When a neutral F interstitial in Ba2HfZrO6 (space group P4/mmm) (30-atom cell) is calculated with HSE, the theoretical largest E_g near the Fermi energy is 2.808 eV, the theoretical gap between the highest occupied and lowest unoccupied levels is 1.666 eV, the cell spin magnetic moment is 1 μ_B and the maximum site-projected spin moment is 0.709 μ_B. When Zn substituting for Al (site 1 of 2) in Al2B3N5 (space group Cm) (1 in 6) is calculated with HSE, the theoretical largest E_g near the Fermi energy is 3.892 eV and the theoretical gap between the highest occupied and lowest unoccupied levels is 0.000 eV. We ran GGA-PBE on MgCdTe2 (space group #160) (under -2% of biaxial strain in the (0001) plane ({111} on the underlying cubic axes)) and found that its theoretical largest E_g near the Fermi energy is 1.369 eV and its theoretical gap between the highest occupied and lowest unoccupied levels is 1.369 eV. When an In dopant on a Ga site in zinc blende GaN (space group #216) (1 in 16) is calculated with HSE06@PBE, the theoretical largest E_g near the Fermi energy is 2.525 eV and the theoretical gap between the highest occupied and lowest unoccupied levels is 2.525 eV. Experiment gives undoped GaN (zincblende, F-43m) a band gap of 3.23 eV (direct, modulated photoreflectance). We ran HSE on MgCdZnS3 (space group P3m1) and found that its theoretical largest E_g near the Fermi energy is 1.881 eV and its theoretical gap between the highest occupied and lowest unoccupied levels is 1.881 eV. We ran PW91 on InGaO3 (space group #161) and found that its theoretical largest E_g near the Fermi energy is 1.760 eV and its theoretical gap between the highest occupied and lowest unoccupied levels is 1.760 eV. In experiments on InGaO3 (β-Ga2O3 type, C2/m), the band gap is 3.3 eV (approximate). We ran GGA-PBE on a Te dopant on a Sb site in Al5As4Sb (space group #82) (1 in 4) and found that its theoretical largest E_g near the Fermi energy is 1.352 eV and its theoretical gap between the highest occupied and lowest unoccupied levels is 0.000 eV. When MgZnO2 (space group #38) (under -0.5% of biaxial strain in the (10-10) plane) is calculated with GGA-PBE, the theoretical largest E_g near the Fermi energy is 1.188 eV and the theoretical gap between the highest occupied and lowest unoccupied levels is 1.188 eV. When Mg0.5Zn0.5O (alloy) is measured, the band gap is 4.5 eV (film). We ran GGA-PBEsol on a N dopant on a C site (site 2 of 2) in 4H-SiC (25% N) and found that its theoretical largest E_g near the Fermi energy is 1.289 eV and its theoretical gap between the highest occupied and lowest unoccupied levels is 0.000 eV. When undoped SiC (4H, P63mc) is measured, the band gap is 3.2 eV (298 K). We ran GGA-PBEsol on GeSi3O8 (space group Cmmm) and found that its theoretical largest E_g near the Fermi energy is 3.873 eV and its theoretical gap between the highest occupied and lowest unoccupied levels is 3.873 eV. We ran GGA-PBEsol on a sheet of WMoS3Se and found that its theoretical largest E_g near the Fermi energy is 1.804 eV and its theoretical gap between the highest occupied and lowest unoccupied levels is 1.804 eV. When a Te dopant on a Se site (site 1 of 2) in WSeS (space group #12) (1 in 8) is calculated with r2SCAN+D3(BJ), the theoretical largest E_g near the Fermi energy is 1.091 eV and the theoretical gap between the highest occupied and lowest unoccupied levels is 1.091 eV. Experimentally, WSeS (P3m1) has an optical gap of 1.84 eV (film, 1 layer, photoluminescence band centre). When a neutral interstitial H atom in Mg3CdF8 (space group #47) (36-atom cell) is calculated with GGA-PBE, the theoretical largest E_g near the Fermi energy is 4.353 eV and the theoretical gap between the highest occupied and lowest unoccupied levels is 0.000 eV. When a Se dopant on an I site (site 1 of 2) in TlPbI3 (space group #63) (16.7% Se) is calculated with GGA-PBE, the theoretical largest E_g near the Fermi energy is 1.972 eV and the theoretical gap between the highest occupied and lowest unoccupied levels is 0.000 eV. In the lab, undoped TlPbI3 (Cmcm) shows a band gap of 2.3 eV. We ran GGA-PBE on a neutral Na vacancy (site 2 of 2) in β-NaS (space group P63/mmc) (32-atom cell) and found that its theoretical largest E_g near the Fermi energy is 1.331 eV and its theoretical gap between the highest occupied and lowest unoccupied levels is 0.000 eV. We ran GGA-PBEsol on a Cd dopant on a Sc site (site 1 of 2) in LuSc3N4 (space group #166) (1 in 12) and found that its theoretical largest E_g near the Fermi energy is 0.275 eV and its theoretical gap between the highest occupied and lowest unoccupied levels is 0.000 eV.